{"compound": "Mn2CoNiP2 (manganese cobalt nickel phosphide)", "space_group": "Pmn21, #31", "system": "(100) surface plane, slab thickness = 6.8 Å", "method": "DFT (PBEsol)", "theoretical band gap [eV]": 0.00}
{"compound": "H-lanthanum borate", "space_group": "P21/m, #11", "method": "DFT (PBE)", "theoretical band gap [eV]": 3.94}
{"compound": "PbSnOF2", "space_group": "Pmmn", "method": "DFT (PBEsol)", "theoretical band gap [eV]": 1.99}
{"compound": "vacancy-ordered double perovskite cesium hexabromoplatinate", "system": "(110) surface plane, slab thickness = 15.0 Å", "lab value": "bulk Cs2PtBr6 (Fm-3m): optical gap = 1.88 eV (powder)", "method": "PBE0@PBE", "theoretical band gap [eV]": 3.10}
{"compound": "Zn5S3TeSe", "space_group": "P1", "method": "DFT (r2SCAN)", "theoretical band gap [eV]": 2.26}
{"compound": "zinc-blende SiGe", "system": "(110) surface plane, H-capped slab of thickness 21.8 Å", "lab value": "Si0.5Ge0.5 (alloy, amorphous): optical gap = 1.43 eV (film, hydrogenated a-Si,Ge:H, about 50 at.% Ge, magnetron sputtered, Tauc plot)", "method": "HSE06@PBE", "theoretical band gap [eV]": 1.36}
{"compound": "HfNi4As2 (hafnium nickel arsenide)", "system": "(001) slab, ca. 8 Å thick, in the ordered crystal's own setting, outermost Ni sites occupied by Pt", "method": "hybrid DFT (HSE06)", "theoretical band gap [eV]": 0.00}
{"compound": "PdTa2S4TeSe", "space_group": "Cm, #8", "method": "DFT (PBEsol)", "theoretical band gap [eV]": 0.00}